DFT results

* Rb<sub>6</sub>OCl<sub>3</sub> (space group R-3c): r²SCAN+rVV10 closest Rb–O contact distance 2.69 Å, closest Rb–Cl contact distance 3.34 Å
* Am<sub>4</sub>Pd<sub>3</sub>Au (space group Pmm2), 197Au Mössbauer spectrum: r²SCAN Au quadrupole splitting 1.97 mm/s, V<sub>zz</sub>(Au) 18.5 ×10²¹ V/m², (V<sub>xx</sub> − V<sub>yy</sub>)/V<sub>zz</sub> at the Au site 0.08
* disilicon dinitride oxide (100) [Cmc2<sub>1</sub>] on a magnesium bismuthate (101) [P4<sub>2</sub>/mnm] substrate: r²SCAN+rVV10 work per unit area to separate the interface into two free surfaces 3.28 J/m2, interface dipole -0.15 eV
* Ba<sub>3</sub>SrZn<sub>2</sub>W<sub>2</sub>O<sub>12</sub> (space group R3m), T = 300 K: r²SCAN phonon thermal conductivity (κ<sub>ph</sub>) 1.9 W m-1 K-1, κ<sub>lat</sub> without phonon-isotope scattering 1.9 W m-1 K-1, κ<sub>L</sub> at 100 nm grain size 1.8 W m-1 K-1, lattice component of thermal diffusivity 0.75 mm²/s, heat-capacity-weighted anharmonic phonon linewidth as a percentage of frequency 4.8
* Ba<sub>3</sub>P<sub>14</sub> (space group P2<sub>1</sub>/c): r²SCAN with spin–orbit coupling undoped Seebeck coefficient along the best-conducting direction at 900 K -671 μV K⁻¹, Seebeck coefficient α without doping (second most conductive axis, T = 900 K) -521 μV K⁻¹
* Ni<sub>2</sub>GaO<sub>4</sub> (space group Fd-3m): r²SCAN+U absorption cross section per unit volume of a small sphere in water from 400 to 700 nm 19 μm²/μm³, absorption cross section per unit volume of a small sphere in water from 700 to 1350 nm 18 μm²/μm³
* MgNi<sub>2</sub>P (space group Pnma): r²SCAN first (lowest) plasmon energy 18.89 eV, width of the energy range where the principal components of Re ε differ in sign 0.00 eV
* Co<sub>4</sub>Ni<sub>2</sub>Ir<sub>3</sub> (space group C2/m): r²SCAN with spin–orbit coupling Ni orbital magnetic moment (spin quantization axis along b) 0.041 μ_B
* Cs<sub>3</sub>RbMn<sub>2</sub>Cl<sub>8</sub> (space group P-3m1): r²SCAN with spin–orbit coupling orbital contribution to the Mn magnetic moment with spins oriented along the c axis 0.004 μ_B, m<sub>L</sub>(Mn) with spins along the a direction 0.005 μ_B
* CuAuS<sub>4</sub> (space group P2<sub>1</sub>/m): r²SCAN V<sub>zz</sub>(Au) 25.0 ×10²¹ V/m², (V<sub>xx</sub> − V<sub>yy</sub>)/V<sub>zz</sub> at the Au site 0.18
* h-BN (space group P63/mmc), Ru on B's site: r²SCAN+rVV10 with HSE06 band edges (-/2-) thermodynamic transition level below the conduction band edge 0.41 eV
* CeBr<sub>3</sub> (space group Cmcm): HSE06 calculated band gap 3.74 eV; vs measured: CeBr3 (P63/m): optical gap 3.6 eV (film, lowest absorption peak)